Simulation summary

A neutral native hydrogen interstitial in phosphonium bromide [No. 129] (48-atom host supercell) was studied in r2SCAN+rVV10, where its calculated widest gap near the Fermi level equals 2.081 eV and its calculated gap between filled and empty levels equals 2.081 eV.
Within DD-PBE0, a neutral Cl vacancy in rorisite (CaFCl) [P4/nmm] (under +1.2% of biaxial strain in the (001) plane, 24-atom cell) is found to have a calculated widest gap near the Fermi level of 5.221 eV, a calculated gap between filled and empty levels of 2.262 eV, a net spin moment of the cell of 1 μB and a largest spin moment on one atom of 0.024 μB.
silver vanadium oxide [No. 2] was studied in DD-r2SCANH, where its calculated widest gap near the Fermi level equals 2.437 eV and its calculated gap between filled and empty levels equals 2.437 eV. Experimentally, Ag2V4O11 (C2/m) has a band gap of 2.0 eV (nanostructure, diffuse reflectance).
Within DFT (r2SCAN), radium replacing lanthanum in Ba2LaRuO6 [No. 2] (1/4 substitution) (remark: not the ground state) is found to have a calculated widest gap near the Fermi level of 0.821 eV and a calculated gap between filled and empty levels of 0.000 eV.
Within DD-RSH-CAM, gold replacing aluminum in sapphire (aluminum(III) oxide) (1/16 substitution) (remark: doubtful) is found to have a calculated widest gap near the Fermi level of 5.031 eV. When undoped Al2O3 (α, R-3c) is measured, the band gap is 8.7 eV (single crystal).
Within r2SCAN+D4, SbSeI [P21/c] is found to have a calculated widest gap near the Fermi level of 1.558 eV and a calculated gap between filled and empty levels of 1.558 eV. Measurements on SbSeI (SbSI type, Pnma) find a band gap of 1.61 eV.
Within DFT (PBEsol), germanium replacing silicon in BeSiSb2 [No. 122] (x_Ge = 10%) is found to have a calculated widest gap near the Fermi level of 0.243 eV and a calculated gap between filled and empty levels of 0.243 eV.
GaAlS2Se [Cm] was studied in hybrid DFT (HSE06), where its calculated widest gap near the Fermi level equals 2.953 eV and its calculated gap between filled and empty levels equals 2.953 eV.
Within DD-r2SCANH, neutral antisite cadmium on the zinc sublattice in MgCdZn2O4 [No. 111] (32-atom host supercell) is found to have a calculated widest gap near the Fermi level of 3.210 eV and a calculated gap between filled and empty levels of 3.210 eV.
Within DD-PBE0, LiFeW2O8 [No. 15] (remark: not the ground state) is found to have a calculated widest gap near the Fermi level of 2.923 eV, a calculated gap between filled and empty levels of 2.923 eV and a largest spin moment on one atom of 4.073 μB. Experimentally, LiFeW2O8 (C2/c) has an ordered moment of 4.2 μB (for Fe, give or take 0.1, the amplitude of a nearly circular cycloid, at 5 K, by neutron diffraction, on a powder).
Within r2SCAN+D3(BJ), Ag substituting for Se in trigonal Se [P3121] (3.7% Ag) is found to have a calculated widest gap near the Fermi level of 0.355 eV. When undoped Se (grey (trigonal), P3121) is measured, the band gap is 1.8 eV.
Hydrogen replacing oxygen in mercury monoxide [No. 154] (x_H = 8.33%) was studied in HSE06+D3(BJ), where its calculated widest gap near the Fermi level equals 2.284 eV and its calculated gap between filled and empty levels equals 0.000 eV. Measurements on undoped HgO (Pnma) find a band gap of 1.9 eV (powder).
Within hybrid DFT (HSE06), copper replacing magnesium in MgCd3S4 [No. 156] (1/4 substitution) is found to have a calculated widest gap near the Fermi level of 1.329 eV, a calculated gap between filled and empty levels of 0.954 eV, a net spin moment of the cell of 1 μB and a largest spin moment on one atom of 0.555 μB.
Within DFT (PBEsol), a neutral sulfur vacancy (next to 1 Hf and 2 Zr) in a sheet of HfZrS4 (24-atom host supercell) (remark: doubtful: the moment doesn't fit the electron count, so bands are partly filled on this k-mesh) is found to have a calculated widest gap near the Fermi level of 1.362 eV and a calculated gap between filled and empty levels of 0.000 eV.
Within GW (G0W0@r2SCAN), a neutral arsenic vacancy (site 2 of 2) in Sr3Ga2As4 [No. 15] (36-atom host supercell) (remark: doubtful) is found to have a calculated widest gap near the Fermi level of 0.414 eV.
Within DFT (PBEsol), magnesium replacing sodium (site 3 of 3) in Na5NpO6 [No. 12] (1/15 substitution) is found to have a calculated widest gap near the Fermi level of 1.353 eV and a calculated gap between filled and empty levels of 0.000 eV.
Within BEEF-vdW, a neutral thallium vacancy (site 1 of 2) in Tl6SI4 [No. 128] (44-atom host supercell) (remark: doubtful: the moment doesn't fit the electron count, so bands are partly filled on this k-mesh) is found to have a calculated widest gap near the Fermi level of 1.909 eV and a calculated gap between filled and empty levels of 0.000 eV. As measured, undoped Tl6SI4 (P4/mnc) has a band gap of 2.04 eV (direct).
Within hybrid DFT (HSE06), wurtzite-stannite MgCu2SiS4 is found to have a calculated widest gap near the Fermi level of 3.094 eV and a calculated gap between filled and empty levels of 3.094 eV. Experimentally, it has a band gap of 3.2 eV (orthorhombic).
P substituting for O (2-fold site) in NaBiHf2O6 [R3] (1 in 18) was studied in HLE16 (remark: doubtful), where its calculated widest gap near the Fermi level equals 0.769 eV.
Within hybrid DFT (HSE06), antimony replacing tellurium (site 3 of 4) in MgCd5Se2Te4 [No. 156] (1/12 substitution) (remark: doubtful: the run may have ended in a false, metastable or unconverged electronic or spin state) is found to have a calculated widest gap near the Fermi level of 1.034 eV, a net spin moment of the cell of 0.000 μB and a largest spin moment on one atom of 0.000 μB.
CaIrO3-type NaCoF3 was studied in hybrid DFT (HSE06) (remark: doubtful: the run may have ended in a false, metastable or unconverged electronic or spin state), where its calculated widest gap near the Fermi level equals 4.734 eV and its calculated gap between filled and empty levels equals 4.734 eV.
gamma-tellurium(IV) oxide [No. 19] was studied in hybrid DFT (HSE06), where its calculated widest gap near the Fermi level equals 4.247 eV and its calculated gap between filled and empty levels equals 4.247 eV. When TeO2 (amorphous) is measured, the optical gap is 3.79 eV (bulk glass).
Neutral antisite aluminum on the gallium sublattice (site 3 of 3) in InGa3Al3As7 [No. 8] (42-atom host supercell) was studied in HISS, where its calculated widest gap near the Fermi level equals 1.507 eV and its calculated gap between filled and empty levels equals 1.507 eV.
Within hybrid DFT (HSE06), ruthenium replacing titanium in LiNbO3-type magnesium titanium trioxide [No. 161] (1/8 substitution) (remark: doubtful) is found to have a calculated widest gap near the Fermi level of 1.999 eV. In experiments on undoped MgTiO3 (R-3), the band gap is 3.7 eV (298 K).
Within hybrid DFT (HSE06), indium replacing silicon in orthorhombic dibarium silicate [No. 62] (1/4 substitution) is found to have a calculated widest gap near the Fermi level of 2.325 eV, a calculated gap between filled and empty levels of 1.287 eV, a net spin moment of the cell of 1 μB and a largest spin moment on one atom of 0.464 μB.
Within HISS, huntite-type TmAl3B4O12 (remark: doubtful) is found to have a calculated widest gap near the Fermi level of 5.729 eV.
Within B3PW91, P substituting for O in cubic BaZrO3 [Pm-3m] (4.17% P) (remark: doubtful) is found to have a calculated widest gap near the Fermi level of 1.739 eV and a calculated gap between filled and empty levels of 1.739 eV. Experiment gives undoped BaZrO3 (cubic perovskite, Pm-3m) a band gap of 5.3 eV.
Er substituting for La in delafossite LaCuO2 [R-3m] (1 in 13) was studied in DFT (PBEsol), where its calculated widest gap near the Fermi level equals 1.359 eV and its calculated gap between filled and empty levels equals 0.628 eV.
Within hybrid DFT (HSE06), a neutral arsenic vacancy in half-Heusler ZrIrAs (48-atom host supercell) is found to have a calculated widest gap near the Fermi level of 0.808 eV and a calculated gap between filled and empty levels of 0.000 eV.
Within mBJ, sulfur replacing oxygen (site 5 of 6) in MgZnSnO4 [No. 8] (1/16 substitution) (remark: doubtful) is found to have a calculated widest gap near the Fermi level of 1.504 eV.
Barium replacing yttrium in yttrium orthoscandate [No. 74] (1/6 substitution) was studied in GW (G0W0@r2SCAN), where its calculated widest gap near the Fermi level equals 4.446 eV and its calculated gap between filled and empty levels equals 0.936 eV. Experimentally, YScO3 (amorphous) has a band gap of 6.0 eV (film).
Fluorine replacing oxygen (next to 3 Ge) in GeSiO4 [No. 47] (1/32 substitution) was studied in DFT (r2SCAN), where its calculated widest gap near the Fermi level equals 3.396 eV and its calculated gap between filled and empty levels equals 0.000 eV.